Computed values

1. FeOCl-type ZrNCl: HSE06+D3 average volume per atom 18.9 Å^3/atom; vs expt.: ZrNCl (R-3m): volume 17.29 Å³/atom (diffraction)
2. MnV2O7 [P312]: r2SCAN+U average volume per atom 14.2 Å^3/atom
3. tetragonal MoB: r2SCAN average volume per atom 10.3 Å^3/atom; vs expt.: volume 10.23 Å³/atom (diffraction)
4. TiGeSb [Pnma]: r2SCAN average volume per atom 19.0 Å^3/atom; vs expt.: TiGeSb (P4/nmm): volume 18.76 Å³/atom (295 K, diffraction)
5. LaPd3 [P63/mmc]: r2SCAN average volume per atom 18.8 Å^3/atom; vs expt.: LaPd3 (Pm-3m): volume 18.89 Å³/atom (diffraction)
6. KNaO [Cm]: r2SCAN average volume per atom 17.1 Å^3/atom
7. Cd3SiO5 [P4/nmm]: r2SCAN average volume per atom 12.9 Å^3/atom
8. KAu3Sn3 [Pmmn]: r2SCAN average volume per atom 24.3 Å^3/atom; vs expt.: volume 23.64 Å³/atom (293 K, diffraction)